{"formula": "BCuS2", "sg": "I-42d, tetragonal", "experiment": "a = 5.044, c = 8.947 Å (powder X-ray diffraction)", "xc": "r2SCAN", "cell parameter a [Å]": 4.989, "cell length c [Å]": 9.032}
{"formula": "Pb2SnTiO6", "sg": "P4mm", "case": "Y substituting for Sn, 1 in 4", "xc": "PBEsol", "cell parameter a [Å]": 5.591, "cell length c [Å]": 4.363, "average bond length at the dopant site (6 nearest neighbors) [Å]": 2.231, "volumetric strain based on volume per atom [%]": 3.634}